Co14Pt in P4_2/mnm, No. 136 was studied in DFT-r2SCAN, where its bulk modulus equals 213 GPa. ZrTiC in C2/m was studied in DFT-r2SCAN, where its bulk modulus equals 128 GPa. Within DFT-r2SCAN, Ti3Co5 in Cmmm is found to have a bulk modulus of 172 GPa. Y2Rh2Zn in Immm was studied in DFT-r2SCAN, where its bulk modulus equals 113 GPa. ZnIn4P4S in R3m, No. 160 was studied in r²SCAN+rVV10, where its bulk modulus equals 70 GPa. Measurements on Re2N (P63/mmc) find a bulk modulus of 401 GPa (powder, experimental bulk modulus from cited work). Within DFT (LDA), Re2N in P6_3/mmc, No. 194 is found to have a bulk modulus of 443 GPa. Within DFT-r2SCAN, aluminum niobate (AlNbO4) in I4_1md, No. 109 is found to have a bulk modulus of 229 GPa. Within DFT-r2SCAN, Mn2Ge in Pnma is found to have a bulk modulus of 72 GPa. Mg8FeIr7F48 in R-3, No. 148 was studied in DFT-r2SCAN, where its bulk modulus equals 30 GPa. Within DFT-r2SCAN, Pd12Au3Sb in P4/mmm, No. 123 is found to have a bulk modulus of 172 GPa. Within r²SCAN+rVV10, Na2AgSn2 in I4_1/amd, No. 141 is found to have a bulk modulus of 40 GPa. Within r²SCAN+rVV10, ThWB4 in Cmmm, No. 65 is found to have a bulk modulus of 239 GPa.